Calculated properties

Au2 Cu2 Ni5 (Immm), (001) biaxial strain, ε = -1%
functional: EAM (force field)
mean atomic volume: 12.3 Å³ per atom

Fe1 Mn2 N1 Pd1 (P4/mmm)
functional: GGA-PBEsol
magnetization M: 1.58 μB per atom

Mn3FeV2Al2 (Fmmm)
functional: PBEsol+DMFT
maximum long-time d-shell magnetic moment in the paramagnetic phase: 0.844 μB
largest instantaneous d-shell magnetic moment: 2.078 μB
quasiparticle mass enhancement factor m*/m_b: 1.874

Mg2 Se2 Te1 Zn1 (I-4m2)
functional: GW (G0W0@r2SCAN)
calculated E_gap: 3.19 eV

Cr3 Pd7 (C2/m), ferromagnetic (010) sheets with alternating magnetization
functional: r²SCAN
calculated density: 10.14 g/cm^3
mean distance to the closest neighbouring atom: 2.701 Å

Al1 Bi2 Ga1 Sn1 (I-4m2)
functional: GGA-PBEsol
calculated density: 8.265 g/cm^3
mean distance to the closest neighbouring atom: 2.995 Å

Cs2Rb2NiPdSe4 (Pmm2)
functional: PET-OMat-S (machine-learned potential)
polycrystalline shear modulus in the Voigt-Reuss-Hill approximation: 10.62 GPa
Young's modulus (Voigt–Reuss–Hill average): 28.10 GPa
Poisson's ratio ν_H in the Hill approximation: 0.322
polycrystalline P-wave velocity: 2.885 km s⁻¹
speed of sound (shear waves, polycrystal): 1.477 km s⁻¹
elastic Debye temperature θ_D: 156.3 K

Mo4 Pt4 Ru4 Ta1 W3 (Immm)
functional: PET-OMat-S (machine-learned potential)
mean atomic volume: 15.2 Å³ per atom

Ge1 Pt2 Si3 Ti4 (Amm2)
functional: GGA-PBEsol
D(E) averaged from about 0.2 eV below to about 0.2 eV above E_F: 0.627 states/eV per atom

L10 VRh, uniaxial strain ε = +1% along [100]
functional: r2SCAN+SOC
mean atomic volume: 13.5 Å³ per atom
measured: unstrained VRh (P4/mmm): volume 13.58 Å³/atom (diffraction)

Ca2CoPt3 (R-3m)
functional: revTPSS
remark: not the ground state; doubtful: it includes the strain energy of another functional's geometry
ΔH_f: -0.63 eV per atom

Au2 Nb3 (I4/mmm)
functional: r²SCAN
mean atomic volume: 17.7 Å³ per atom
measured: volume 17.34 Å³/atom (diffraction)

Co1 S2 Ti6 (P-62m)
functional: SevenNet-l3i5 (machine-learned potential)
lowest Γ-point phonon frequency excluding acoustic modes (imaginary reported as negative): 82.74 1/cm

Au1 Cl6 Cs2 H1 (I4/mmm)
functional: HSE12
calculated direct gap E_g,dir: 3.275 eV

Ag3 Ir1 Pt4 (P3m1)
functional: MS-B86bl
remark: doubtful: it includes the strain energy of another functional's geometry
ΔH_f: 0.12 eV per atom

Fe1 Ir1 Ti1 Zn1 (F-43m), ↑↑ spin arrangement
functional: GGA-PBEsol
a-axis lattice constant: 5.933 Å
calculated density: 11.49 g/cm^3
mean distance to the closest neighbouring atom: 2.569 Å